First-principles data

| Crystal | Symmetry | Functional | Result | measured |
|---|---|---|---|---|
| Nb2MnO6 | P4_2/mnm | r2SCAN+U | smaller of the donor d-orbital contribution to the VBM and the acceptor d-orbital contribution to the CBM 51 % | - |
| C4H8S2 | P-1 | r2SCAN+rVV10 | mean atomic volume 9.8 A^3/atom | - |
| Ba2NiCl6 | Fm-3m | GGA-PBE | largest site-resolved magnetic moment 1.45 μB; saturation magnetization 0.00 T; energy by which FM order is favored over the best competing order -15 meV per magnetic atom | - |
| Th2AsON | Cmmm | r²SCAN | density 9.58 g/cm3; E_hull (compound itself excluded from the hull) 25 meV per atom; cohesive energy (E_coh) 6.99 eV/atom | - |
| RhSb2 | Pnnm | GGA-PBE | mean atomic volume 22.6 A^3/atom | RhSb2 (P21/c): volume = 21.58 Å³/atom (diffraction) |
| BPO3F2 | Cc | GGA-PBE | ΔHf -2.43 eV/atom | - |
| MnBePN3 | Cc | r2SCAN+rVV10 | net magnetic moment μ 0.00 μB per atom | - |
| FeKCl4 | P1 | r2SCAN+U+rVV10 | density 2.35 g/cm3 | - |
| Zr2CoS3Cl | P-3m1 | the learned potential PET-OMATPES, at its own relaxed structure and not DFT's | V (MLIP-relaxed) 19.76 A^3/atom; ΔEf (MLIP-only relaxation) -1.428 eV/atom; MLIP E_hull (MLIP-relaxed structure) 184 meV per atom | - |
| CoBa2F6 | Fm-3m | r²SCAN | mean atomic volume 14.9 A^3/atom | - |
| Fe3Rb4Cl12 | I4/mmm | r2SCAN+U+rVV10 | mean atomic volume 25.6 A^3/atom | - |
| AuNaF4 | I4/mcm | HSE | net magnetic moment μ 0.00 μB per atom | - |
| manganite (MnO2H) | - | r2SCAN+U | mean atomic volume 8.4 A^3/atom | volume = 8.45 Å³/atom (diffraction) |
| NaSi2BO6 | C2 | HSE | calculated direct gap Eg^dir 7.37 eV | - |
| YMgAgP2 | P3m1 | r2SCAN+rVV10 | mean atomic volume 20.1 A^3/atom | - |
| La2Rb3H6 | P-3m1 | GGA-PBE | ΔHf -0.28 eV/atom | - |